Formula & Space group & Case & measured & Method & Remark & Result \\
\hline
Al2CuNi3Hf2 & P3m1 & - & - & DFT-r2SCAN & - & DOS within ~0.2 eV of EF 0.367 states/eV per atom \\
beta-Cu2BaS2 & - & uniaxial strain ∥ [110]: +0.75% & unstrained Cu2BaS2 (Pnma): volume = 19.67 Å³/atom (diffraction) & vdW-DF-cx & - & atomic volume 19 Å³ per atom \\
AuAgTa6 & P4/mmm & - & - & PET-OMAD-S (machine-learned potential) & - & atomic volume 17 Å³ per atom \\
Ge3Bi6SbAs2 & C2/m & - & - & PET-MAD-S 1.6 (machine-learned potential) & - & atomic volume 28 Å³ per atom \\
Ag2Fe3Ge & R-3m & - & - & PET-OMat-S (machine-learned potential) & not the ground state & bulk modulus 113 GPa \\
V6Ti2SiGe3 & C2 & - & - & MACE-MPA-0 (machine-learned potential) & - & atomic volume 14 Å³ per atom \\
CuPd & Pmmn & - & - & DFT-r2SCAN & doubtful: the average over energy may be far from the value at the Fermi level itself, and can even change the other way & DOS within ~0.2 eV of EF 0.514 states/eV per atom \\
Ti2TaNbCo2Al10 & I4/mmm & - & - & DFT-r2SCAN & - & density ρ 5.265 g/cm^3; mean nearest-neighbour (NN) spacing 2.665 Å; length of lattice vector a 5.334 Å; cell parameter along the c axis 16.79 Å; average distance from the Co site to its 12 nearest neighbors 2.722 Å \\
HgTl2PbBr4 & C2/m & -0.5% biaxial strain in the (100) plane & - & DFT-r2SCAN & - & distance from Hg to its farthest first-shell neighbor 3.838 Å; out-of-plane strain ε⊥ for the (100) orientation 0.798 % \\
Na3Ba3Sb2Bi & P-62m & shear strain of +3.6% between the [11-20] and [0001] directions & - & BLYP & - & me* 0.11 m_0 \\
NiMo3V4 & P4/mmm & - & - & DFT (LDA) & - & DOS within ~0.2 eV of EF 1.148 states/eV per atom; largest atomic spin magnetic moment 0.000 Bohr magnetons \\
anti-CdI2-type Ti2O & - & - & - & DFT-PBEsol & - & DOS within ~0.2 eV of EF 0.363 states/eV per atom; mean Fermi speed 3.697 10⁵ m/s \\